Computed values

PdCuCoY4 in P2/m / GAM / formation enthalpy -0.03 eV atom⁻¹
AgPt7 in Fm-3m / HSE12 / calculated bandgap 0.00 eV
HgLi2GeS2Se2 in Fmm2, +2% biaxial strain parallel to (001) / GLLB-SC / electron effective mass 0.20 m₀
TiAlNaSe4 in I-4 / r2SCAN meta-GGA / average volume per atom 29.1 A^3/atom
BaPdSe3 in P63/mmc / revTPSS / density of electronic states g(E) within roughly 0.2 eV on either side of the Fermi level 0.274 states/eV per atom
AlGa2B2P5 in R3m, ordering with R3m symmetry, 36% of pairs unlike / PET-OMAD-S (machine-learned potential) / average volume per atom 16.5 A^3/atom
Co3BSn in Pm-3m / v2-sregTM / density of electronic states g(E) within roughly 0.2 eV on either side of the Fermi level 0.701 states/eV per atom
FeAlO3 in R-3c / PET-OMat-S (machine-learned potential) / compression modulus 152 GPa
Cr3V3Ge2 in Pmm2, strained +4.5% in shear between [010] and [001] / r2SCAN meta-GGA / calculated bandgap 0.00 eV
orthorhombic antiperovskite Sr3SiO / DFT (PBEsol) (remark: doubtful: the gap is so narrow that the bands may be inverted) / hole conductivity effective mass (directional harmonic mean) 0.149 m₀
cubic perovskite TiBaO3, pressurized to 16 GPa / TPSS / calculated E_g^dir 2.187 eV [observed: TiBaO3 (Pm-3m) at ambient pressure: band gap = 3.41 eV (thermal gap from high-temperature equilibrium conductivity (above 600 C), conductivity minimum vs PO2)]
C12H6N2O2S2 in P21/c, pressurized to 6 GPa / r2SCAN+D3(BJ) / largest H–ligand distance in the first coordination shell 1.077 Å / ΔV/V -18.85 %
Zn2Cd2SSe3 in P3m1 / TASK / hole conductivity effective mass (directional harmonic mean) 0.460 m₀
ordered Cd0.5Zn0.5O in I-42d / MACE-MPA-0 (machine-learned potential) / formation enthalpy -1.35 eV atom⁻¹
AgNa2KO2 in I4/mmm / MACE-MPA-0 (machine-learned potential) (remark: without LO-TO splitting) / ω_max(Γ) 498 cm⁻¹
Zn2SiO4-V / DFT (PBEsol) / hole conductivity effective mass (directional harmonic mean) 1.191 m₀
InScAl2N4 in P3m1 / DFT-LDA / electron effective mass 0.29 m₀
MoNb2O8 in Cmm2, +1% biaxial strain parallel to (001) / PET-OMAD-S (machine-learned potential) / average volume per atom 14.2 A^3/atom
Ba2PtNi3 in R-3m / WC / average volume per atom 18.4 A^3/atom
AuPd in R-3m, +3% biaxial strain parallel to (11-20) / r2SCAN meta-GGA / density of electronic states g(E) within roughly 0.2 eV on either side of the Fermi level 0.628 states/eV per atom / Fermi-surface average of v_F 5.253 10⁵ m/s / E_strained − E_unstrained 20.68 meV atom⁻¹ / direction-averaged in-plane stress σ_ip (positive for tension) 6.634 GPa
ordered Mg0.75Cd0.25S in P-43m / evGW0@PBEsol / strong-absorption edge at α = 10 × 10⁴ cm⁻¹ 5.139 eV / reflectance (589 nm) 11.80 % / RI at 589 nm 2.046 / imaginary part of the refractive index at 589 nm 0.000 / RI at 193 nm 2.699 / imaginary part of the refractive index at 193 nm 0.695
NbGeO4 in Cmmm / PBEsol+DMFT / largest screened d-shell local moment in the paramagnetic phase 0.177 μB / max. instantaneous d moment 1.437 μB / m*/m_band 1.177
HfFe4Cu in F-43m / r2SCAN meta-GGA / density of electronic states g(E) within roughly 0.2 eV on either side of the Fermi level 0.562 states/eV per atom / electron spin polarization in an energy window around E_F -40.73 % / Hill shear modulus 80.17 GPa / Hill-averaged Young's modulus 204.8 GPa / elastic stiffness coefficient c11 232.0 GPa / elastic stiffness coefficient c12 114.2 GPa
PtNi3Ti3P4 in Cm / DFT (PBEsol) / hole conductivity effective mass (directional harmonic mean) 1.272 m₀
C2N4O4Te3 in C2/c, pressurized to 3 GPa / HSE06+D3 / average volume per atom 15.5 A^3/atom
ZrTaRu2 in P4/mmm, +2.4% uniaxial strain along [100], other dimensions held / PET-OMat-S (machine-learned potential) / E_strained − E_unstrained 9.021 meV atom⁻¹ / applied uniaxial stress (σ > 0 for tension) 6.958 GPa
wurtzite MgTe / PBE0 / calculated bandgap 3.95 eV [observed: band gap = 3.49 eV (β, wurtzite, direct)]
Y2CoNi3Si4 in P-4m2, +1% biaxial strain in the (100) plane / DFT (PBEsol) / density of electronic states g(E) within roughly 0.2 eV on either side of the Fermi level 0.528 states/eV per atom / electron spin polarization in an energy window around E_F 4.75 % / largest local magnetic moment (spin contribution) 0.414 μB / E_strained − E_unstrained 2.614 meV atom⁻¹ / direction-averaged in-plane stress σ_ip (positive for tension) 2.934 GPa
Ni9Co2Fe in P4/mmm / DFT (PBEsol) / formation enthalpy -0.01 eV atom⁻¹
C6H2Br2N2O in P212121, at 2 GPa / HSE06+D3 / average volume per atom 12.9 A^3/atom [observed: C6H2Br2N2O (P212121) at ambient pressure: volume = 13.87 Å³/atom (200 K, diffraction)]
ZnBePb2Se4 in Pmmm / r2SCAN meta-GGA / crystal density 6.915 g/cc / mean nearest-neighbour distance 2.760 Å / cell length a 3.981 Å / b-axis lattice constant 5.684 Å / unit cell dimension c 8.539 Å / ⟨d_NN⟩ (Be site, 6-fold coordination) 2.683 Å
Sc2P2Se3Te3 in Pm, at 4 GPa / HSE06 hybrid DFT / calculated E_g^dir 0.437 eV